## zinc blende boron phosphide
r²SCAN results
theoretical band-gap energy: 1.4 eV
expt.: band gap 2.0 eV (298 K)

## Ag (Fm-3m), at 4.5 GPa
PBE results
volume per atom: 17 Å^3/atom
expt.: Ag (Fm-3m) at ambient pressure: volume 16.87 Å³/atom (diffraction)

## omega-phase titanium, under an applied pressure of 12 GPa
PBE results
lowest ω_opt(Γ) (< 0 if imaginary): 139.8 cm^-1

## rutile magnesium fluoride, ε_[001] = +2%, uniaxial
PET-MAD-S 1.6 (machine-learned potential) results
average κL at 300 K: 20.14 W m⁻¹ K⁻¹
κL (⊥ c, 300 K): 17.13 W m⁻¹ K⁻¹
κph ∥ c at 300 K: 26.16 W m⁻¹ K⁻¹
average κL at 300 K (isotopically pure): 20.46 W m⁻¹ K⁻¹
expt.: unstrained MgF2 (P42/mnm): thermal conductivity 14.6 W/(m K) (polycrystal, Irtran 1), thermal conductivity 21 W/(m K) (single crystal, in the basal plane), thermal conductivity 30 W/(m K) (single crystal, along c)